r²SCAN run on lanthanum aluminum selenide LaAlSe2 (space group #8), at p = 6 GPa finished: cell volume per atom = 23.1 Å³/atom
rMS-RPBEl run on intermetallic CoAl3 (space group #194), under uniaxial strain of +1.5% in the [0001] direction finished: electronic DOS in a window of about ±0.2 eV centered on the Fermi energy = 0.220 states/eV per atom, energy relative to the unstrained structure = 2.578 meV/atom, applied uniaxial stress (σ > 0 for tension) = 3.955 GPa
GGA-PBEsol run on lanthanum tungsten oxide La6WO12 (space group #148) (remark: doubtful) finished: hole effective mass mh* harmonically averaged over directions = 2.768 mₑ
MACE-MPA-0 (machine-learned potential) run on CrTi3C2N2 (space group #187) finished: elastic modulus C44 = 66.67 GPa, isotropic Poisson ratio (VRH) = 0.323, longitudinal sound velocity vl (polycrystalline) = 9.003 km s⁻¹, isotropic aggregate VS = 4.601 km s⁻¹, Debye temperature (elastic) = 715.8 K
HSE run on CuFeBr2I2 (space group #1) finished: largest Br–ligand distance in the first coordination shell = 2.495 Å
GGA-PBEsol run on nickel chromium antimonide NiCrSb2 (space group #194) (remark: not the ground state) finished: electronic DOS in a window of about ±0.2 eV centered on the Fermi energy = 0.808 states/eV per atom, degree of spin polarisation around EF = -6.18 %, Hill-averaged shear modulus GH = 44.20 GPa, Young's modulus (Voigt–Reuss–Hill average) = 111.5 GPa, elastic modulus C11 = 108.0 GPa, elastic modulus C12 = 45.43 GPa
GGA-PBEsol run on magnesium ruthenium iron oxide Mg2RuFeO6 (space group #146), R3 atomic arrangement with 54% mixed pairs (remark: doubtful) finished: largest on-site spin moment = 3.699 Bohr magnetons, energy relative to the R3 ordering with 100% unlike pairs = 21.42 meV/atom
HSE run on BaTi2O5 (space group C2/m), +2.25% shear strain between [100] and [010] finished: calculated smallest direct gap = 4.108 eV
PET-OMat-S (machine-learned potential) run on manganese chromium telluride MnCr3Te4 (space group #111) finished: lowest ω_opt(Γ) (< 0 if imaginary) = 31.02 cm-1
HSE run on Cd7HgSeTe7 (space group R3m) finished: calculated smallest direct gap = 0.935 eV
SevenNet-0 (machine-learned potential) run on intermetallic Ni4AgSn (space group #12) (remark: without LO-TO splitting) finished: top zone-centre optical mode = 221 cm-1
PET-OMat-S (machine-learned potential) run on intermetallic Co3Ni2 (space group #123), +2.25% (110) biaxial strain, out-of-plane dimension fixed finished: energy relative to the unstrained structure = 13.36 meV/atom, average of the two in-plane principal stresses (tension taken as positive) = 8.427 GPa
r²SCAN run on FePbTeO6 (space group #163) (remark: doubtful) finished: electronic DOS in a window of about ±0.4 eV centered on the Fermi energy = 0.267 states/eV per atom, degree of spin polarisation around EF = 71.32 %
GGA-PBEsol run on thallium manganese tin telluride Tl2MnSnTe4 (space group #121) finished: cell volume per atom = 30.3 Å³/atom [experiment: volume 31.72 Å³/atom (175 K, diffraction)]
GGA-PBEsol run on intermetallic Rh2CuNiAl2 (space group #65) finished: cell volume per atom = 15.1 Å³/atom
r²SCAN run on tantalum niobium tungsten carbide TaNb2WC4 (space group #160), R3m atomic arrangement with 20% mixed pairs finished: cell parameter a = 3.145 Å, unit-cell parameter c = 30.76 Å, density = 11.32 g/cm³, mean NN distance = 2.210 Å
PBEsol0 run on Zn3S2Se (space group #115) finished: calculated electronic band gap = 3.39 eV
HSE run on In3Al2P5 (space group R3m), -3% biaxial strain in the (11-20) plane finished: calculated electronic band gap = 1.42 eV [experiment: In3Al2P5 (alloy, P63mc): band gap 2.23 eV (nanostructure, 300 K, photoluminescence)]
HSE run on cobalt platinum nickel nitride Co2PtNiN (space group #123), at p = 10 GPa finished: cell volume per atom = 10.9 Å³/atom
PET-OMat-S (machine-learned potential) run on intermetallic CoPdNi4 (space group #6) finished: lowest ω_opt(Γ) (< 0 if imaginary) = 98.57 cm-1
GGA-PBEsol run on intermetallic RuFeCoGa (space group #131) finished: cell volume per atom = 12.2 Å³/atom
r²SCAN run on Nb7Ge (space group Pm-3) finished: isotropic Poisson ratio (VRH) = 0.324, longitudinal sound velocity vl (polycrystalline) = 5.676 km s⁻¹, isotropic aggregate VS = 2.898 km s⁻¹, Debye temperature (elastic) = 370.7 K
r²SCAN run on intermetallic NiRu7 (space group #187), biaxial ε∥ = -1%, (10-10) plane finished: R(589 nm) = 69.86 %, RI at 589 nm = 4.902, optical extinction coefficient at a wavelength of 589 nm = 5.497, RI at 193 nm = 0.785, optical extinction coefficient at a wavelength of 193 nm = 2.691
TASK run on titanium vanadium selenide Ti2VSe6 (space group #12) finished: net magnetic moment μ = 0.15 μ_B/atom
r2SCAN+D3(BJ) run on Na5AgAs2S8 (space group Pm), +0.75% uniaxial strain along [010] finished: calculated electronic band gap = 2.04 eV
r²SCAN run on TiSiSe (space group #129) (remark: doubtful: it relaxed to a cell whose proportions differ from the given one's by over 8%) finished: lowest ω_opt(Γ) (< 0 if imaginary) = 100.5 cm-1
TM run on RuZrNbN2 (space group R3m), -3% uniaxial strain along [0001], other dimensions held finished: electronic DOS in a window of about ±0.2 eV centered on the Fermi energy = 0.578 states/eV per atom
EAM (force field) run on intermetallic TaW3 (space group #71), biaxial ε∥ = -1.5%, (100) plane finished: cell volume per atom = 16.0 Å³/atom
PBEsol+D3(BJ) run on half-Heusler MgCuSb, biaxial ε∥ = +3%, (001) plane finished: cell volume per atom = 19.2 Å³/atom [experiment: unstrained MgCuSb (F-43m): volume 19.55 Å³/atom (diffraction)]
HSE03 run on intermetallic TaNb2Mo2W6 (space group #8), biaxial ε∥ = -3%, (100) plane finished: electronic DOS in a window of about ±0.4 eV centered on the Fermi energy = 0.376 states/eV per atom
GGA-PBEsol run on Rb2FeBr5 (space group I4mm) (remark: not the ground state) finished: largest on-site spin moment = 3.698 Bohr magnetons
GGA-PBEsol run on scandium mercury antimonide Sc2Hg3Sb4 (space group #215), under uniaxial strain of +2.4% in the [110] direction finished: cell volume per atom = 31.1 Å³/atom